Simulation summary

MnP-type FeP [Pnma]
functional: hybrid DFT (HSE06)
calculated band gap: 0.00 eV

Hf3TiGe7TcF32 [P1]
functional: hybrid DFT (HSE06)
calculated band gap: 3.50 eV

rhombohedral W$_{2}$Ba$_{3}$O$_{9}$ [R$\bar{3}$c]
functional: DD-r2SCANH with spin-orbit coupling
calculated band gap: 6.08 eV

tetragonal TiSr$_{2}$GeO$_{6}$ [P4/mmm]
functional: hybrid DFT (HSE06)
calculated band gap: 3.05 eV

rhombohedral Cu$_{3}$K$_{3}$As$_{2}$S$_{6}$ [R32]
functional: hybrid DFT (HSE06)
calculated band gap: 2.96 eV

orthorhombic NbCuRb$_{2}$Te$_{4}$ [Fddd]
functional: hybrid DFT (HSE06)
calculated band gap: 1.78 eV

trigonal Cd$_{3}$I$_{5}$ [P$\bar{3}$m1]
functional: DD-RSH-CAM with spin-orbit coupling
calculated band gap: 3.26 eV

GaGeSe [R-3m]
functional: DD-RSH-CAM with spin-orbit coupling
calculated band gap: 1.25 eV

Ba2ZrTiS6 [Cm]
functional: DD-r2SCANH with spin-orbit coupling
calculated band gap: 1.04 eV

monoclinic W$_{12}$Y$_{11}$SbO$_{48}$ [Cm]
functional: hybrid DFT (HSE06)
calculated band gap: 1.75 eV

tetragonal Ti$_{2}$ScCuS$_{6}$ [I4$_{1}$/amd]
functional: DFT (r2SCAN)
calculated band gap: 0.00 eV

orthorhombic Zn$_{5}$Ni$_{2}$La [Immm]
functional: DFT (r2SCAN)
calculated band gap: 0.00 eV

tetragonal Zn$_{2}$Ag$_{2}$Lu$_{3}$ [I4/mmm]
functional: DFT (r2SCAN)
calculated band gap: 0.00 eV

CaSnTeO6 [P-31c]
functional: hybrid DFT (HSE06)
calculated band gap: 4.66 eV

orthorhombic SnPbLa$_{4}$NF [Pmn2$_{1}$]
functional: DFT (r2SCAN)
calculated band gap: 0.00 eV

ilmenite BiNaO$_{3}$
functional: hybrid DFT (HSE06)
calculated band gap: 2.79 eV
lab value: band gap 2.6 eV